At the r2SCAN+rVV10 level, Be3WN4 (P-43m) shows a calculated density of 6.23 g/cm³, a ΔE vs. competing phases of 21 meV per atom and a cohesive energy (E_coh) of 5.90 eV/atom.

According to r2SCAN, monoclinic CuNi40IrTe32 (Pm, #6) (remark: the magnetic order is undecided) has a magnetic moment of 0.01 μ_B/atom.

At the r2SCAN+rVV10 level, tetragonal LaAgSb2 (P4/nmm, #129) shows a formation enthalpy of -0.86 eV/atom.

According to r2SCAN, the (100) surface plane of cubic Sc2CoRu (Fm-3m, #225) has an E_surf of 1.99 J/m2.

At the HSE06 level, rhombohedral CeSc3In4(BO3)8 (R-3, #148) shows a bandgap calculated with spin–orbit coupling (SOC) of 3.35 eV, a calculated density of 4.68 g/cm³ and a ΔE vs. competing phases of 23 meV per atom.

At the HSE06 level, monoclinic Li2Mg3ZrO6 (C2/m, #12) shows a formation enthalpy of -2.81 eV/atom.

At the HSE06 level, alpha-Mg2V2O7 (P21/c) shows a theoretical E_g^dir of 4.79 eV.

At the r2SCAN, with faces that a learned potential relaxed and DFT didn't level, Hf4V2O (Fd-3m) shows a 5 nm particle formation energy from slabs optimized with a machine learning potential rather than DFT of -0.507 eV/atom.

According to r2SCAN+rVV10, tetragonal GdIn17Ga18As36 (P-4m2, #115) (remark: the magnetic order is undecided) has a magnetic moment of 0.10 μ_B/atom.

According to r2SCAN, orthorhombic Fe3Co2Ge3 (Cmcm, #63) has a magnetic moment of 0.00 μ_B/atom.

At the r2SCAN level, tetragonal Fe2B (I4/mcm) shows a magnetic moment of 1.55 μ_B/atom. Experimentally, it has a net moment of 1.27 μB/atom (at a low temperature, by magnetometry, on a single crystal).

At the r2SCAN+rVV10 level, AcI3 (P21/m) shows an incompressibility of 17 GPa.

At the r2SCAN level, TiTa2N4 (C2/m) shows a formation enthalpy of -1.39 eV/atom.

At the r2SCAN level, triclinic BaHf15O31 (P1, #1) shows an incompressibility of 184 GPa.

At the r2SCAN level, tetragonal TaMo3Si8 (P4/mmm, #123) shows an incompressibility of 210 GPa.

At the r2SCAN level, tetragonal Ni2CuIn6 (I4/mmm, #139) shows a magnetic moment of 0.00 μ_B/atom.

At the r2SCAN level, tetragonal K2MgSiTe4 (I-42m, #121) shows a theoretical band gap of 1.63 eV.

According to r2SCAN, YAg4SnSb2Te8 (C2/m) has a shear elastic modulus of 20 GPa and a modulus of elasticity of 54 GPa.

According to r2SCAN, Mg5RhPd5Pb (P4/mmm) has a formation enthalpy of -0.59 eV/atom.

At the r2SCAN level, tetragonal TiWC2 (P4/mmm, #123) shows a mean atomic volume of 10.2 Å^3/atom.

According to r2SCAN+rVV10, cubic germanium disulfide (GeS2) (I213, #199) has a calculated density of 2.55 g/cm³, a ΔE vs. competing phases of 38 meV per atom and a cohesive energy (E_coh) of 3.77 eV/atom. Experimentally, GeS2 (orthorhombic, Fdd2) has a density of 2.94 g/cm³ (single crystal). Experimentally, GeS2 (phase not stated) has a cohesive energy of 3.63 eV per atom (heats of formation).

According to r2SCAN+rVV10, AgCuGaBS4 (Pc) has a mean atomic volume of 17.2 Å^3/atom.

At the r2SCAN level, tetragonal BaLa2V2O7 (I4/mmm, #139) shows a maximum magnetic moment on an individual atom of 1.37 Bohr magnetons, a magnetic polarization J of 0.00 T and an energy by which FM order is favored over the best competing order of -49 meV per magnetic atom.

According to r2SCAN+rVV10, orthorhombic Ca3Nb2S7 (Cmc21, #36) has a mean atomic volume of 21.8 Å^3/atom.

According to HSE06, tetragonal CdAl2SnAs4 (I-4, #82) has a theoretical E_g^dir of 1.21 eV.

At the r2SCAN level, tetragonal Hf2NiRuSb2 (I-42d, #122) shows a shear elastic modulus of 76 GPa and a modulus of elasticity of 196 GPa.

According to r2SCAN, Sc6Ta3C8Br (P-3m1) has a calculated density of 7.05 g/cm³, a ΔE vs. competing phases of 143 meV per atom, a cohesive energy (E_coh) of 6.89 eV/atom and a D(E_F) of 0.56 per eV per atom.

At the a fit to the RPA's screening (on r2SCAN's bands) level, Cs2AgLaCl6 (Fm-3m) shows a range-separation parameter of 1.24 Å⁻¹.

At the r2SCAN level, GdSn2TaV8O28 (Pc) shows an incompressibility of 31 GPa.

At the r2SCAN+rVV10 level, orthorhombic SrLa3Si4 (Imm2, #44) shows an incompressibility of 66 GPa.

At the r2SCAN+D4 level, V2O5 (I4/m) (remark: with most of the surface rearranged) shows a Wulff area fraction of the main facet family of 80 %, an equilibrium crystal shape (ECS) flatness of 1, an equilibrium crystal shape (ECS) elongation of 2.38, a sphericity (Wulff construction) of 0.78 and a formation energy ΔE_f for a 5 nm crystallite of -2.426 eV/atom.

At the r2SCAN level, rhombohedral Sn5(PO4)6 (R3, #146) shows an incompressibility of 64 GPa.